Simulation summary

TaHf3S2Te5Se in Pm, +1.5% isotropic strain within the (010) plane
functional: DFT-LDA
N(E) within ~0.4 eV of E_F: 0.410 states/eV per atom

NiVSb in P6_3/mmc
functional: DFT (r2SCAN)
remark: doubtful
shear modulus (VRH average): 57.50 GPa
polycrystalline Young's modulus (Hill): 149.7 GPa
highest Γ-point phonon frequency of the simulation cell: 261.2 cm⁻¹
Poisson's ratio from the Hill-averaged bulk and shear moduli: 0.302
polycrystalline longitudinal sound velocity: 4.866 km s⁻¹
transverse elastic wave velocity in the polycrystal: 2.591 km s⁻¹

ordered Ti0.5Zr0.5O2 in C2/m, ε_[001] = -3%, uniaxial
functional: DFT (PBEsol)
volume per atom: 13.1 Å3/atom

tetracyanoethylene (C6N4) in P2_1/c, -0.8% isotropic strain within the (010) plane
functional: r²SCAN+D3(BJ)
volume per atom: 14.7 Å3/atom

germanium carbide (GeC) in P3m1
functional: DFT-LDA
N(E) within ~0.2 eV of E_F: 0.193 states/eV per atom

high-temperature tetragonal NiLa2O4
functional: LDA+U
remark: not the ground state
largest atomic spin magnetic moment: 1.772 μ_B
measured: NiLa2O4 (phase not stated): ordered moment = 1.68 μB (for Ni, neutron diffraction)

chalcopyrite silver aluminium sulfide
functional: DFT (PBEsol)
transverse elastic wave velocity in the polycrystal: 2.301 km s⁻¹
Θ_D (elastic): 281.4 K

C9H5N in P-1
functional: r²SCAN+D3(BJ)
harmonic average of the effective mass of holes over crystal directions: 3.178 m_0

Bi2ScBa7O2 in I4/mmm
functional: DFT (PBEsol)
volume per atom: 35.7 Å3/atom

In2YRbBr6 in R3, -1.6% isotropic strain within the (10-10) plane
functional: hybrid DFT (HSE06)
calculated smallest direct gap: 4.261 eV

Al4SnRhSc in P4/mmm
functional: rev-vdW-DF2
calculated E_gap: 0.00 eV

Zr3W2C5 in R-3m
functional: PET-OMat-S (machine-learned potential)
wavenumber of the lowest-lying optical phonon at the Brillouin zone centre (negative if imaginary): 76.67 cm⁻¹

KTO (KTaO3) in R-3
functional: DD-r²SCANH
calculated smallest direct gap: 7.625 eV
measured: KTaO3 (Pm-3m): smallest direct gap = 4.35 eV (single crystal, spectroscopic ellipsometry)

NbZrSe4 in P2/m
functional: r²SCAN+rVV10
volume per atom: 23.7 Å3/atom

NiCoCaSi2 in I-4m2, fixed CaCoNiGe2 cell
functional: hybrid DFT (HSE06)
N(E) within ~0.2 eV of E_F: 0.340 states/eV per atom
spin polarization around the Fermi energy: 16.35 %
largest atomic spin magnetic moment: 1.492 μ_B

Fe2SrBa3Se9 in P3m1, at 3 GPa
functional: DFT (r2SCAN)
remark: not the ground state
volume per atom: 27.6 Å3/atom